DFT results

r2SCAN+U run on monoclinic ZrUBa₂O₆ (C2/m) finished: energy of formation = -3.6 eV per atom
r2SCAN+U run on trigonal MoInPbF₆ (P3̄1c) finished: energy of formation = -2.4 eV per atom
r2SCAN run on monoclinic AlIn₃Pt₂Sc₂ (Cm) finished: energy of formation = -0.8 eV per atom
r2SCAN run on cubic GaIrRuV (F4̄3m) finished: energy of formation = -0.5 eV per atom
r2SCAN run on Li2LaCeO2Se2 (P4mm) finished: energy of formation = -2.7 eV per atom
r2SCAN run on monoclinic InPd₂ (C2/m) finished: energy of formation = -0.6 eV per atom [observed: InPd2 (Pnma): formation enthalpy = -181.2 kJ/mol, or -0.6261 eV/atom (powder, 320 K, liquid-tin solution calorimetry)]
r2SCAN run on monoclinic SnBa₈Ge₂ (C2/m) finished: energy of formation = -0.5 eV per atom
r2SCAN+U+rVV10 run on NaLiVBr6 (C2) finished: energy of formation = -1.2 eV per atom
r2SCAN run on CaRh4P2 (P42/mnm) finished: energy of formation = -0.9 eV per atom
r2SCAN run on cubic FeCrNb₂ (Fm3̄m) finished: energy of formation = 0.1 eV per atom
r2SCAN+rVV10 run on hexagonal Bi₂MnLa₆ (P6̄2m) finished: energy of formation = -0.6 eV per atom
r2SCAN run on orthorhombic AlInPb₂S₅ (Cmc2₁) finished: energy of formation = -0.9 eV per atom
r2SCAN+rVV10 run on orthorhombic ZrCs₂As₂ (Ibam) finished: energy of formation = -0.9 eV per atom
r2SCAN run on tetragonal AuPt₂Sr₅ (I4/mcm) finished: energy of formation = -0.7 eV per atom
r2SCAN run on Li3LaU2Se6 (C2/m) finished: energy of formation = -1.7 eV per atom
r2SCAN+U+rVV10 run on triclinic Ti₆CBr₁₂ (P1̄) finished: energy of formation = -1.3 eV per atom
r2SCAN+U run on orthorhombic Ce₂SiO₄Te (Pbcm) finished: energy of formation = -3.3 eV per atom
r2SCAN+rVV10 run on cubic IrTlCs₂Cl₆ (Fm3̄m) finished: energy of formation = -1.5 eV per atom
r2SCAN run on Ag2TeS (C2) finished: energy of formation = 0.0 eV per atom
r2SCAN run on orthorhombic In₉Sr₃Ge₂ (Immm) finished: energy of formation = -0.4 eV per atom
r2SCAN run on tetragonal Pt₃Y₂GeSi₄ (P4̄m2) finished: energy of formation = -1.0 eV per atom
r2SCAN run on tetragonal GaZn₇Y₂ (P4̄m2) finished: energy of formation = -0.4 eV per atom
r2SCAN run on monoclinic HfCu₂S₃ (C2/m) finished: energy of formation = -1.0 eV per atom
r2SCAN run on cubic NpSrCs₂O₆ (Fm3̄m) finished: energy of formation = -2.4 eV per atom
r2SCAN run on orthorhombic CoLa₂Ge₃ (Fmmm) finished: energy of formation = -0.7 eV per atom
r2SCAN run on orthorhombic Zn₄CuRh (Cmcm) finished: energy of formation = -0.2 eV per atom
r2SCAN run on tetragonal RuMn₄V₅ (P4/mmm) finished: energy of formation = -0.2 eV per atom
r2SCAN run on tetragonal Pd₄MnCa₂As₃ (P4̄m2) finished: energy of formation = -0.8 eV per atom
r2SCAN+rVV10 run on monoclinic SbP₃Se₉ (Cc) finished: energy of formation = 0.0 eV per atom
r2SCAN+rVV10 run on orthorhombic C₉H₁₂N₄S₂ (Fdd2) finished: energy of formation = -0.1 eV per atom
r2SCAN+rVV10 run on Sr5Ga2As6 (Pbam) finished: energy of formation = -1.1 eV per atom
r2SCAN+U run on tetragonal Cr₂InCaO₈ (I4̄m2) finished: energy of formation = -2.1 eV per atom